DFT results

Cu3K3P2 (space group No. 166) by r2SCAN+D4 → atomic volume 22.7 Å^3/atom [expt.: volume = 23.53 Å³/atom (diffraction)]
Mg2YRu2 (space group I4/mmm) by SevenNet-0 (machine-learned potential) → atomic volume 20.7 Å^3/atom
AuPrSi (space group No. 186) by optPBE-vdW → atomic volume 22.7 Å^3/atom
AgIr3Sr2 (space group No. 166) by PET-OMat-S (machine-learned potential) → atomic volume 20.1 Å^3/atom
HfMgN2 (space group No. 156) by HISS → atomic volume 12.3 Å^3/atom
CoGe2Hf2Pd (space group No. 156) by r²SCAN → atomic volume 16.4 Å^3/atom
Be4HgSSe4 (space group No. 160) by r2SCAN+rVV10 → atomic volume 18.5 Å^3/atom
Nb2Si2Ti (space group No. 127) by PET-OMat-S (machine-learned potential) → atomic volume 15.8 Å^3/atom
As2B3P2Sb (space group No. 156) by SevenNet-l3i5 (machine-learned potential) → atomic volume 15.7 Å^3/atom
MgNbSb (space group P4/nmm) by GGA-PBEsol → atomic volume 21.0 Å^3/atom
ordered Sc0.5In0.5N (space group No. 166) by revTPSS → atomic volume 12.1 Å^3/atom
BaGa2Te4 (space group No. 125) by N12 → atomic volume 34.7 Å^3/atom
FeMnSi8 (space group No. 65) by GGA-PBEsol → atomic volume 14.1 Å^3/atom
Co2IrNiZr2 (space group No. 12) by HSE → atomic volume 14.2 Å^3/atom
Al5As3InP3 (space group No. 156), ε_biax = -2% in the (0001) plane by GGA-PBEsol → atomic volume 21.8 Å^3/atom
ordered RbVBr2.5Cl0.5 (space group No. 38) by GGA-PBEsol (remark: not the ground state) → atomic volume 28.8 Å^3/atom
ordered Ta0.375Nb0.625 (space group No. 123) by AM05 → atomic volume 17.5 Å^3/atom
AlB2-type NbB2 (space group P6/mmm), -1.6% biaxial strain in the (10-10) plane by HSE → atomic volume 8.9 Å^3/atom
ordered AgInS1.5Se0.5 (space group No. 5) by r2SCAN+SOC → atomic volume 25.4 Å^3/atom
AgZn2AlTe4 (space group I-42m), at 1.5 GPa by PET-MAD-S 1.6+D3(BJ) (machine-learned potential) → atomic volume 28.2 Å^3/atom
Br4Cs5H (space group No. 12) by r²SCAN → atomic volume 46.0 Å^3/atom
Ag5Au2 (space group No. 12) by PET-OMat-S (machine-learned potential) → atomic volume 17.8 Å^3/atom
zinc metastannate (space group No. 38) by MACE-MPA-0+D3(BJ) (machine-learned potential) → atomic volume 16.9 Å^3/atom
MgAl2GeN4 (space group I-42m) by LDA → atomic volume 10.8 Å^3/atom
C6GeSi5 (space group No. 115) by GGA-PBEsol → atomic volume 10.6 Å^3/atom
Cd3PbS3Te (space group No. 156) by r²SCAN → atomic volume 30.1 Å^3/atom
ordered Ba0.25Ca0.75S (space group No. 123) by CAM-B3LYP+SOC → atomic volume 26.3 Å^3/atom
Cs3PS3 (space group No. 160), uniaxially strained by -1.5% along [1-100] by HSE → atomic volume 35.2 Å^3/atom
Al2As6Ga3In (space group No. 156) by BLYP → atomic volume 26.0 Å^3/atom
Pd7Ti (space group No. 139), ε_biax = +2.4% in the (100) plane by HSE → atomic volume 15.1 Å^3/atom
InAsO4 (space group I41/amd) by MS0 → atomic volume 12.3 Å^3/atom
GeO8Zr3 (space group No. 121), ε_biax = -2% in the (110) plane by r²SCAN → atomic volume 10.7 Å^3/atom [expt.: unstrained GeO8Zr3 (I-42m): volume = 10.91 Å³/atom (diffraction)]